Computed values

1. LiLaSe2 (space group R-3m): r2SCAN volumetric mass density 4.83 g/cm³, energy relative to competing phases 32 meV atom⁻¹, cohesive energy Ec 4.61 eV atom⁻¹
2. monoclinic Cs₄Rb₂O (space group P2₁/m, No. 11): r2SCAN volumetric mass density 1.89 g/cm³, energy relative to competing phases 32 meV atom⁻¹, cohesive energy Ec 1.49 eV atom⁻¹, total DOS at the Fermi energy 0.56 per eV per atom
3. RuZn5 (space group Immm): r2SCAN Allen-Dynes logarithmic average frequency ωln calculated with the r2SCAN functional 15.1 meV, λ⟨ω²⟩ (r2SCAN) 90 meV²
4. orthorhombic ScRhGa₃ (space group Pnma, No. 62), spin-orbit: if heavy: r2SCAN with the coupling to phonons Sommerfeld coefficient γ (r2SCAN, SOC-corrected where applicable) 6.11 mJ/(mol K²)
5. monoclinic NdCd₄O(BO₃)₃ (space group Cm, No. 8): r2SCAN (remark: 4f moments left out) magnetization M 0.00 μB/atom
6. orthorhombic perovskite SrRuO₃: r2SCAN shear modulus μ 78 GPa, Young's modulus 205 GPa; vs experimental value: shear modulus 60.1 GPa (sound velocities), Young's modulus 161 GPa (sound velocities)
7. tetragonal AgMg₂GaTe₄ (space group I4̄2m, No. 121): Boltzmann equation in r2SCAN proportion of the phonon thermal conductivity due to interband tunnelling at 300 K in r2SCAN 2.69 %, ratio of κL in the most conductive direction to that in the least conductive at 300 K (Boltzmann transport, r²SCAN) 1.01, minimum over directions of the lattice thermal conductivity κl at 300 K from r2SCAN Boltzmann transport 2.73 W/mK, mean phonon Γ/ω (r2SCAN, 300 K) 1.5 %, isotropic average of the lattice thermal conductivity tensor at 300 K (Boltzmann transport, r2SCAN meta-GGA) 2.74 W/mK
8. orthorhombic ordered SiTe₀.₅S₀.₅ (space group Pmc2₁, No. 26): r2SCAN formation energy from the elements 0.07 eV atom⁻¹
9. monoclinic Y₃Se₂S₂ (space group C2/m, No. 12): r2SCAN average volume per atom 25.6 A^3/atom
10. orthorhombic La₃InTe₆ (space group Cmc2₁, No. 36): r2SCAN+rVV10 splitting between the lowest and next conduction bands at the conduction band minimum 0.35 eV, minimum splitting between the top two valence bands near the VBM 0.13 eV, minimum eigenvalue of the hole effective-mass tensor 0.23 m₀, effective hole mass mh* along the direction of largest mass 7.58 m₀, depth of the highest opposite-spin valence state below the valence band maximum 0.00 eV, energy separation to the next band at the valence band maximum 0.24 eV
11. chalcopyrite CuAlSe₂, carriers: holes: full matrix elements in PBEsol, on HSE06's bands full-matrix-element hole mobility 110 cm2/V·s
12. rhombohedral AgScSeS (space group R3m, No. 160): r2SCAN bulk modulus B0 69 GPa
13. tetragonal CuZn₂GaTe₄ (space group I4̄2m, No. 121): r2SCAN r2SCAN-BTE κl ∥ a at 300 K 12.24 W/mK, κL along b at 300 K (r2SCAN, phonon BTE) 12.24 W/mK, c-axis lattice thermal conductivity at 300 K from the Boltzmann transport equation with r2SCAN 12.05 W/mK, r2SCAN BTE mean free path Λ50 at 50% thermal conductivity accumulation at 300 K 182.4 nm, mean κ_lat at 300 K with no phonon–isotope scattering (r2SCAN phonon BTE) 12.48 W/mK, r2SCAN BTE 4ph share of heat-carrying phonon scattering at T = 300 K 15.4 %
14. cubic Al₅Se₈ (space group F4̄3m, No. 216): r2SCAN+rVV10 volumetric mass density 4.53 g/cm³, energy relative to competing phases 68 meV atom⁻¹, cohesive energy Ec 3.99 eV atom⁻¹, total DOS at the Fermi energy 0.59 per eV per atom
15. InGeTe3 (space group R-3): r2SCAN high-frequency dielectric constant 10.72, frequency of the lowest Γ-point optical mode 39 1/cm, max. Gamma-point phonon frequency (incl. LO/TO splitting) 280 1/cm, lowest IR-active phonon frequency 71 1/cm, Δn(0) 1.886
16. orthorhombic BaMg₂Ag₃ (space group Cmcm, No. 63): r2SCAN average volume per atom 25.1 A^3/atom